Ho2MgSi2 [P4/mbm] by DFT-PBEsol -> f-electron excitation energy to the unoccupied bands in the Hubbard-I approximation 5.2 eV
BaPaP2 [#166] by DFT (r2SCAN) (remark: the magnetic order is undecided) -> maximum local moment m_max 0.46 μ_B, magnetization 0.00 T, magnitude of the spin polarization at the Fermi level 0.0 %, magnetic energy difference ΔE = E_other − E_FM (lowest-energy other order) -3 meV per magnetic atom
Nb6C7 [P-3m1] by r²SCAN+rVV10, from the Fermi surface -> average plasma frequency 3.48 eV
Ag3O [P-31m] by PBEsol with the coupling to phonons -> electronic heat capacity coefficient γ_el 2.02 mJ/(mol K²)
CsHg4P3 [Amm2] by DFT (r2SCAN) -> volume 30 Å³ per atom
SrHCl [#129] by r²SCAN, fully quasi-harmonic -> α_V/3 at 300 K (r2SCAN, full QHA) 23.8 ppm/°C
LaN [#129] by vdW-DF-cx -> volume 18 Å³ per atom [experiment: LaN (Fm-3m): volume 18.62 Å³/atom (diffraction)]
ScRuP [#189] by r²SCAN, from the optical spectrum -> Drude plasma frequency 4.10 eV
Sr3PbN [#221], wavelength: 633, thickness: 10 by DFT-PBE -> colour coordinate b* -11, C*_ab 12, flat-surface solar absorptance 65 %, luminous transmittance T_lum at a film thickness of 10 nm 57 %, photon-energy span of the hyperbolic band 0.00 eV
GaBP2 [R3m] by DFT (r2SCAN) -> formation enthalpy -0.2 eV atom⁻¹
δ-Pd2Al3 by phonons alone in PBEsol, at 300 K -> electron mean free path at 300 K 24.3 nm
Pd2GaAl2 [#164], wavelength: 633, thickness: 10 by DFT-PBEsol -> minimum plasma energy over polarizations 4.70 eV, ω_p,mid/ω_p,max (principal values) 1, 633 nm reflectivity 58 %, quasi-static Q_LSPR (−ε_1/ε_2) at 633 nm 0.22, L* 77, CIELAB a* 2
Bi3TeS2 [#164] by r²SCAN+rVV10 -> total magnetic moment per atom 0.0 μB/atom
Ac3Hf2N6 [#139] by DFT (r2SCAN) (remark: the magnetic order is undecided) -> total magnetic moment per atom 0.1 μB/atom
Cs2NaBiBr6 [I4/m], temperature: 300, bands: hse06, carriers: holes, doping: 19 by r²SCAN's bands fitted to HSE06's (with spin-orbit coupling) -> band gap used in the calculation (HSE06 with spin-orbit coupling) 3.13 eV
LiAlSi2S6 [#43] by DFT (r2SCAN) -> formation enthalpy -1.0 eV atom⁻¹
Ba2CoMoO6 [#225] by a learned potential, at 300 K with vibrations, on a structure that the potential relaxed and DFT didn't -> MLIP atomic volume at 300 K with phonon contributions 13.18 Å³ per atom [experiment: volume 13.22 Å³/atom (diffraction)]
CoMoN2 [#187] by DFT (r2SCAN) -> volume 10 Å³ per atom
ZrSiO4 [I41/amd], element: Si, hole: whole by r²SCAN, with a whole hole -> position of the first maximum in the first derivative of the full-core-hole Si K-edge XAS spectrum 1844.1 eV, full-core-hole first-peak position in Si 1s XAS 1847.6 eV, σ_abs at the first Si K-edge XAS peak (FCH) 0.435 Mb, Si K-edge XANES main peak position with a full core hole 1847.6 eV
LaThBeSi3 [#20] by DFT (r2SCAN) -> room-temperature resistivity 31 micro-ohm cm
BiGa(BO3)2 [#5] by DFT (r2SCAN) -> calculated direct gap E_g^dir 4.92 eV
Ca2Pd2Pt2As3 [#119] by DFT (r2SCAN) -> formation enthalpy -0.9 eV atom⁻¹
MoRuGe [#216] by vdW-DF-cx -> formation enthalpy -0.1 eV atom⁻¹
KAgTe [#129] by r²SCAN+rVV10 with independent particles and r²SCAN+rVV10's gap -> high-frequency dielectric constant ε_∞ in the independent-particle approximation 6.69, spread in the absorption edge across light polarizations 0.44 eV